C₁₄H₈S₂ (P2₁/c, #14), at 2 GPa by HSE06+D3 → a-axis lattice constant 16.65 Å, length of lattice vector b 7.183 Å, unit cell dimension c 7.931 Å, mass density 1.687 g/cm³, nearest-neighbor distance averaged over all atoms 1.213 Å, min. S–1NN distance 1.708 Å
CoNi₄Cu₃ (P2/m, #10), +1% biaxial strain in the (001) plane by DFT-PBEsol → a-axis lattice constant 4.341 Å, length of lattice vector b 2.483 Å, unit cell dimension c 8.057 Å, mass density 9.259 g/cm³, nearest-neighbor distance averaged over all atoms 2.445 Å, min. Co–1NN distance 2.416 Å
Na₅CuN₂ (I4/mmm, #139), at 2 GPa by DFT (r2SCAN) → a-axis lattice constant 6.553 Å, unit cell dimension c 8.070 Å, mass density 1.979 g/cm³, nearest-neighbor distance averaged over all atoms 2.125 Å, min. Na–1NN distance 2.203 Å, longest Na–neighbour distance in the first coordination sphere 2.324 Å
VF3 (Pm-3m), spins parallel by DFT-PBEsol → a-axis lattice constant 3.837 Å, mass density 3.173 g/cm³, nearest-neighbor distance averaged over all atoms 1.918 Å [measured: VF3 (rhombohedral, R-3c): density = 3360 kg/m³, or 3.36 g/cm³]
L21 VCo₂Ga by DFT-PBEsol → a-axis lattice constant 5.683 Å, mass density 8.633 g/cm³, nearest-neighbor distance averaged over all atoms 2.461 Å [measured: a = 5.782 Å (diffraction)]
NiAg₅In₄ (C2/m, #12), +1.2% biaxial strain in the (001) plane by DFT (r2SCAN) → a-axis lattice constant 18.17 Å, length of lattice vector b 4.200 Å, unit cell dimension c 5.517 Å, mass density 8.455 g/cm³, nearest-neighbor distance averaged over all atoms 2.692 Å, min. Ni–1NN distance 2.595 Å
Mn2FeIr2CoAl2 (P-4m2) by DFT-PBEsol → a-axis lattice constant 4.125 Å, unit cell dimension c 5.812 Å, mass density 11.13 g/cm³, nearest-neighbor distance averaged over all atoms 2.519 Å
Sr₂CuP₂O₈ (C2/m, #12) by DFT (r2SCAN) → a-axis lattice constant 11.54 Å, length of lattice vector b 5.081 Å, unit cell dimension c 6.580 Å, mass density 3.848 g/cm³, nearest-neighbor distance averaged over all atoms 1.710 Å, lattice parameter β (conventional cell) 106.5 degrees [measured: a = 11.515, b = 5.075, c = 6.574 Å (on the paper's own axes)]